Simulation summary

Ta₆RuCo (space group Pm-3); optPBE-vdW; formation energy from the elements -0.16 eV/atom
ZrMo₂Se₈ (space group P-3m1); rVV10; formation energy from the elements -0.27 eV/atom
SrHOI (space group P6₃mc), under 1.5 GPa; evGW0@PBEsol; calculated E_gap 5.88 eV
HgBe3Se3Te (space group P3m1); mTASK; mean density of states in a window of roughly ±0.2 eV centred on EF 0.333 states/eV per atom
Ta₂TiW₅ (space group Pmm2); GGA-PBEsol; room-temperature resistivity 61.3 μΩ cm
ordered ZnS₀.₅Se₀.₂₅Te₀.₂₅ (space group Pm), -0.8% uniaxial strain parallel to [100]; HSE; calculated minimum direct energy gap 2.009 eV
CsHSe (space group Pm); PET-OMat-S (machine-learned potential) (remark: doubtful: it includes the strain energy of another functional's geometry); formation energy from the elements -0.70 eV/atom; vs measured: CsHSe (Pm-3m): formation enthalpy -36.7 kcal/mol (298 K)
CsGaCdBr₆ (space group P312); MACE-MPA-0 (machine-learned potential); atomic volume 39.9 A^3/atom
chalcopyrite CuBSe2 (space group I-42d), +3% uniaxial strain along [110], other dimensions held; r²SCAN; calculated E_gap 1.67 eV
Cu2YGaS4 (space group I-4); HSE; electron effective mass 0.30 m_0
MgBeZn₂O₄ (space group I-42m); r²SCAN; atomic volume 10.3 A^3/atom
AuSn (space group R-3m); PET-MAD-S 1.6 (machine-learned potential); atomic volume 23.1 A^3/atom; vs measured: AuSn (P63/mmc): volume 22.35 Å³/atom (diffraction)
ordered Sn₀.₈₇₅Ge₀.₁₂₅AsSe (space group P2), under 4 GPa; rVV10; calculated E_gap 0.67 eV
ordered Sc₀.₂₅In₀.₂₅Al₀.₅N (space group P-4m2); r²SCAN; atomic volume 12.6 A^3/atom
LiHg2AlSe4 (space group I-4); OFR2; calculated minimum direct energy gap 1.145 eV
Sr₂Ni₂In₅Sn (space group C2); GGA-PBEsol (remark: doubtful); mixing enthalpy with respect to I4mm SrNiSn₃ and I4mm SrNiIn₃ -11.31 meV/atom
VSn (space group I4/mmm); vdW-DF3-opt1; mean density of states in a window of roughly ±0.4 eV centred on EF 0.729 states/eV per atom
PRhF₆ (space group R-3); SevenNet-0 (machine-learned potential); softest optical mode frequency at q = 0 (negative if unstable) 96.60 cm^-1
Sr₂Y₂NaAgSe₆ (space group Amm2); r²SCAN; electron effective mass 0.61 m_0
Sr2MgBN3 (space group P4/mmm); GGA-PBEsol; ΘD (elastic) 339.0 K
TaRu₂Ag (space group I-4m2); HSE; calculated E_gap 0.00 eV
Cd8S6TeSe (space group Pm), on the lattice of Hg8S6TeSe; MACE-MPA-0 (machine-learned potential); softest optical mode frequency at q = 0 (negative if unstable) 37.49 cm^-1
Sr₂InSbO₆ (space group C2/m); G0W0+BSE; refractive index at λ = 589 nm from the Bethe–Salpeter equation 1.974
CrAl (space group Pm-3m); AM05 (remark: not the ground state); atomic volume 13.5 A^3/atom